First-principles data

## tetragonal LiCa<sub>2</sub>PSe (space group P4/mmm), -4.5% biaxial strain in (001), no Poisson relaxation
DFT-HSE06 results
theoretical lowest direct bandgap: 2.091 eV

## CsCl-type SrTe
DFT-PBEsol results
theoretical lowest direct bandgap: 0.289 eV
observed: SrTe (Fm-3m): smallest direct gap 3.6 eV (optical spectroscopy)

## β-GaN, biaxial ε<sub>∥</sub> = -1%, (110) plane
DFT-HSE06 results
theoretical lowest direct bandgap: 3.065 eV
observed: unstrained GaN (zincblende, F-43m): band gap 3.3 eV (0 K)

## rhombohedral InGa<sub>5</sub>B<sub>2</sub>Sb<sub>8</sub> (space group R3m)
HISS+SOC results
remark: doubtful: the gap is so narrow that the bands may be crossed or inverted
theoretical lowest direct bandgap: 0.058 eV

## tetragonal Cs<sub>3</sub>Au<sub>2</sub>Br (space group P4/mmm)
HSE12 results
theoretical lowest direct bandgap: 2.679 eV

## tetragonal ordered InP<sub>0.8</sub>As<sub>0.2</sub> (space group I-4m2)
DFT-HSE06 results
theoretical lowest direct bandgap: 1.151 eV

## monoclinic ZnSiPSb (space group Cc), +1.5% biaxial strain in (001), no Poisson relaxation
DFT-HSE06 results
theoretical lowest direct bandgap: 1.432 eV

## MgSO4 (space group I-4), +0.5% uniaxial strain along [001]
OFR2 results
theoretical lowest direct bandgap: 5.735 eV